Calculated properties

When the (110) surface of LaSO [Cmce] (10.7 Å film) is calculated with HSE06@PBE, the E_vac − E_VBM is 4.23 eV.
We ran r2SCAN on the N_{O} defect in tetragonal Mn₃O₄ [I4₁/amd] (1 in every 16 substituted) (remark: not the ground state; doubtful: it includes the strain energy of another functional's geometry) and found that its substitutional energy is 3.02 eV.
We ran PBE+D3(BJ) on a two-dimensional crystal of CdI2-type NiO₂ (N = 3 layers) and found that its calculated bandgap is 0.92 eV.
When a rhombohedral Pb₄SnSe₅(112̄0) slab [R3̄m] (6.4 Å thick) is calculated with r2SCAN (remark: doubtful: it includes the strain energy of another functional's geometry), the surface energy σ is 0.52 J/m^2.
We ran PBEsol on the Ga_{Si} defect (site 2 of 4) in orthorhombic ordered Si₁.₅Ge₀.₅C [Pmm2] (1 in every 12 substituted) and found that its substitutional energy is -0.30 eV.
When vacancy-ordered double perovskite Cs2TeCl6 [Fm-3m] is calculated with SevenNet-l3i5 (machine-learned potential), the average volume per atom is 35.2 A^3/atom. In experiments on it, the volume is 31.69 Å³/atom (diffraction).
When a tetragonal PdSi(001) slab [P4/nmm] (10.1 Å thick) is calculated with PW91 (remark: doubtful), the electronic density of states near the Fermi level (within about 0.2 eV) is 0.231 states/eV per atom.
We ran r2SCAN on a monoclinic Ge₂SiC(010) slab [Cm] (7.9 Å thick) and found that its WF is 4.88 eV.
We ran rev-vdW-DF2 on CoSnO3 [R-3] and found that its total magnetic moment per atom is 0.60 μ_B/atom.
We ran PET-OMat-S (machine-learned potential) on WMoSb2 [P-6m2] and found that its B_0 is 145 GPa.
When a two-dimensional crystal of t-BaSnF₄ (N = 2 layers) is calculated with PBE+D3(BJ), the CBM depth below vacuum is 2.12 eV.
When the neutral Oᵢ defect in trigonal LaYO₃ [P3m1] (vs. pure elements, 30 atoms/cell) is calculated with PBE (remark: doubtful: it includes the strain energy of another functional's geometry), the defect formation energy is 0.82 eV.
We ran PET-OMat-S+D3(BJ) (machine-learned potential) on tetragonal ordered CdS₀.₅Te₀.₅ [P4̄m2] and found that its B_0 is 48 GPa.
We ran PBEsol on a (010) film of FeNiB (about 8 Å thick ({100} on the underlying tetragonal axes), with Co for the outermost Fe) and found that its calculated bandgap is 0.00 eV.
When a ThCr2Si2-type CeNi₂As₂(100) slab (4.0 Å thick) is calculated with PBEsol, the WF is 4.56 eV.
When a trigonal Ta₂CN(112̄0) slab [P3m1] (9.7 Å thick) is calculated with PBEsol, the average nearest-neighbor distance ⟨d_NN⟩ is 2.019 Å, the film thickness t from the outermost nuclear positions is 8.211 Å and the closest atom–atom distance is 1.970 Å.
We ran PBE+D3(BJ) on MgCdZn2Si2O8 [C2/m] and found that its CBM effective mass is 0.31 m0.
When Hf2Ti2CN3 [R3m] is calculated with SCAN, the electronic density of states near the Fermi level (within about 0.4 eV) is 0.333 states/eV per atom.
When an anti-CdI2-type Ag₂F(112̄0) slab (5.9 Å thick) is calculated with LDA, the WF is 5.10 eV.
We ran PBEsol on a rhombohedral GaAlO₃(0001) slab [R3̄] (17.9 Å thick) (remark: doubtful: it includes the strain energy of another functional's geometry) and found that its surface energy σ is 1.39 J/m^2.
When the Bi_{Si} defect (site 2 of 4) in trigonal ordered Ge₀.₂Si₀.₈C [P3m1] (1 in every 16 substituted) is calculated with r²SCAN+rVV10+SOC, the substitutional energy is 6.63 eV.
We ran PBEsol on the neutral V_{Br} defect in rock-salt CsBr (32 atoms per supercell) and found that its total magnetic moment per cell is 0.998 μ_B and its largest atomic spin magnetic moment is 0.010 μ_B.
We ran GFN1-xTB (tight binding) on Mo4S7Se [Cm] (remark: doubtful: it relaxed to a cell whose proportions differ from the given one's by over 8%) and found that its shear modulus (VRH average) is 23.40 GPa, its Hill-averaged Young's modulus is 60.94 GPa and its VRH Poisson's ratio is 0.302.
We ran PBEsol on monoclinic Ni₃IrSi₄ [Pm] and found that its lattice constant a is 5.179 Å, its unit-cell parameter b is 3.360 Å and its lattice parameter c is 5.738 Å.
We ran PET-OMat-S+D3(BJ) (machine-learned potential) on a two-dimensional crystal of 1T-HfSe₂ (N = 4 layers) and found that its cleavage energy E_cl is 0.45 J/m^2.
We ran PBE on Ba2SrTiMoO8 [R3m] and found that its CBM effective mass is 3.40 m0.
We ran revTPSS on I substituting for Br in AgNaBr2 [R-3m] (1 in 14) and found that its calculated largest gap near E_F is 2.299 eV and its calculated energy separation between the highest filled and lowest empty states is 2.299 eV.
When a neutral H interstitial in GeSi2N4 [P21/m] (28-atom cell) is calculated with LAK (remark: doubtful), the total magnetic moment per cell is 1 μ_B.
When S substituting for As in Ga3As2Sb [Imm2] (10% S) is calculated with PBEsol, the lattice constant a is 4.146 Å, the unit-cell parameter b is 12.37 Å, the lattice parameter c is 5.822 Å, the average of the 4 shortest interatomic distances from the doping site is 2.490 Å and the atomic volume change ΔΩ/Ω_0 is 0.469 %.
We ran PBE+D3(BJ) on a two-dimensional crystal of 4H-NbSe₂ (N = 3 layers) and found that its average nearest-neighbor distance ⟨d_NN⟩ is 2.592 Å, its thickness t measured between outermost atomic centres is 15.72 Å and its average layer spacing d_avg is 6.170 Å.
When HfZrNbN3 [Imm2] is calculated with PET-MAD-S 1.6 (machine-learned potential), the average volume per atom is 11.6 A^3/atom.
We ran PBE on a monoclinic Cr₃Se₄(001) slab (17.2 Å thick) and found that its surface energy σ is 1.02 J/m^2.